First-principles data

MoAl4 (I4/m, #87), (110) slab, t_film = 9.3 Å by r²SCAN => mean distance to the nearest neighbour 2.673 Å, distance between the film's outermost nuclei 8.111 Å, shortest distance between two atoms 2.623 Å
MnRuCoGa (F-43m, #216), neutral Co-on-Mn antisite (CoMn), 32-atom supercell by r2SCAN+rVV10 => density of states within about 0.4 eV of the Fermi level 0.838 states/eV per atom, spin polarisation near the Fermi level 41.92 %, net spin moment of the cell 28.39 μB, largest spin moment on one atom 3.084 μB
Ca4Mg (I4/m, #87), (101) slab, t_film = 11.1 Å by PBEsol+D3(BJ) (remark: doubtful: it includes the strain energy of another functional's geometry) => surface energy 0.8 J/m²
SrPdNiZn (R3m, #160), (11-20) slab, t_film = 6.4 Å by GGA-PBEsol => work function 3.7 eV
Nb2CuC MAX phase by PET-OMat-S (machine-learned potential) => bulk modulus 160 GPa
CaCoC2O6 (R-3, #148), neutral Ca-on-Co antisite (CaCo), 40-atom supercell by r²SCAN => net spin moment of the cell 9 μB, largest spin moment on one atom 2.662 μB
La2Pt2Pd4B (I4/mmm, #139), neutral N in an interstitial position (N_{i}), supercell size: 36 atoms, reference: pure elements by MS-PBEl (remark: doubtful: it includes the strain energy of another functional's geometry) => formation energy 0.3 eV
Pt2Ge (P31m, #157), Na-for-Ge substitution (NaGe) (site 1 of 2), 1/9 substitution by PET-OMat-S (machine-learned potential) => substitution energy 1.7 eV
Cd4At7Cl (P1, #1) by GGA-PBEsol => mean distance from Cl to its 2 nearest neighbours 2.514 Å
TaPd2 (Immm, #71) by r²SCAN => lattice constant c 8.439 Å; vs measured: a = 2.896, b = 3.79, c = 8.397 Å (diffraction, on the paper's own axes)
Pt2NiGe4 (R-3m, #166) by r²SCAN => density of states within about 0.2 eV of the Fermi level 0.349 states/eV per atom
HfCoSi (Pnma, #62), W-for-Hf substitution (WHf), 1/8 substitution by r2SCAN+SOC => density of states within about 0.4 eV of the Fermi level 0.578 states/eV per atom
Ga2PAs (Pca21, #29), (110) slab, t_film = 9.6 Å by PBEsol+SOC => electron affinity 4.3 eV
CsYHgSe3 (Cmcm, #63), (110) slab, t_film = 12.2 Å by MS0 => ionization energy 5.2 eV
Cd3Hg3S4Se2 (P3m1, #156), As-for-Se substitution (AsSe) (next to 4 Cd), 1/6 substitution by SCAN+rVV10 (remark: doubtful: it includes the strain energy of another functional's geometry) => substitution energy 2.1 eV
MnFeCo2Ni4 (P-4m2, #115), Pd-for-Ni substitution (PdNi) (next to 4 Co, 2 Fe, 2 Mn and 4 Ni), 1/16 substitution by r2SCAN+rVV10 => substitution energy 0.1 eV